DFT results

Formula & Space group & System & Functional & Remark & Result & measured \\
\hline
Mn2PdCu3Fe6 & P4/mmm, #123 & - & PET-OMat-S (machine-learned potential) & - & E_f 0.10 eV atom⁻¹ & - \\
Ga3Zn3Hf & R-3m, #166 & - & HSE & - & cell volume per atom 18.2 Å^3/atom & - \\
Al2PdFe2B2 & Cmmm, #65 & - & DFT-LDA & - & magnetic moment per atom 0.23 μ_B/atom & - \\
Fe5Si & P4/mmm & - & LDA (VWN) & - & calculated band-gap energy 0.00 eV & - \\
orthorhombic Re2U & - & +2% biaxial strain in the (001) plane & HSE12s & - & calculated band-gap energy 0.00 eV & - \\
carbon dioxide & P42/mnm, #136 & - & DFT-LDA & - & cell volume per atom 12.3 Å^3/atom & CO2 (Pa-3): volume = 14.82 Å³/atom (150 K, diffraction) \\
Al3CuSc2 & P3m1, #156 & - & r²SCAN & - & C33 86.77 GPa; C44 74.02 GPa; isotropic Poisson ratio (VRH) 0.204; polycrystalline P-wave velocity 6.713 km s⁻¹; transverse wave speed cT in a polycrystalline solid 4.091 km s⁻¹; θD from the mean sound velocity 517.0 K & - \\
Cd2Pb2Sb3P & C2 & on the lattice of Cd2Ge2Sb3P & r²SCAN & - & electronic density of states near the Fermi level (within about 0.2 eV) 0.419 states/eV per atom & - \\
TiAlO3 & R-3 & - & r²SCAN & - & lattice constant a 4.897 angstrom; c 13.78 angstrom; ρ_calc 4.278 g/cm^3; mean nearest-neighbor separation 1.886 angstrom & - \\
BiLuSr2O6 & C2/m, #12 & -0.8% biaxial strain in the (010) plane & r²SCAN & - & E_strain 1.931 meV atom⁻¹; average in-plane stress (tensile positive) -2.329 GPa & - \\
ZrScC4 & P6/mmm & - & GGA-PBEsol & - & lowest ω_opt(Γ) (< 0 if imaginary) -165.6 cm^-1 & - \\
Ga6As3P2Sb & Cm, #8 & +2% uniaxial strain along [001] & r²SCAN & - & median optical excitation energy 3.442 eV; E_strain 3.367 meV atom⁻¹; axial stress under uniaxial loading (tensile positive) 2.463 GPa & - \\
Mg3Cu3Sb4 & P-43m & - & DFT-LDA & doubtful: it includes the strain energy of another functional's geometry & E_f 0.03 eV atom⁻¹ & - \\
CrPt6Sb & P4/mmm & - & GGA-PBEsol & - & calculated band-gap energy 0.00 eV & - \\
LaN2 & Fm-3m, #225 & - & GGA-PBEsol & - & electronic density of states near the Fermi level (within about 0.2 eV) 1.363 states/eV per atom; average band velocity magnitude at EF 3.063 10⁵ m/s & - \\
Ni3Pt4CoSi4 & Pm, #6 & +1.5% biaxial strain in the (001) plane & r²SCAN & - & electronic density of states near the Fermi level (within about 0.4 eV) 0.310 states/eV per atom; E_strain 4.949 meV atom⁻¹; average in-plane stress (tensile positive) 4.160 GPa & - \\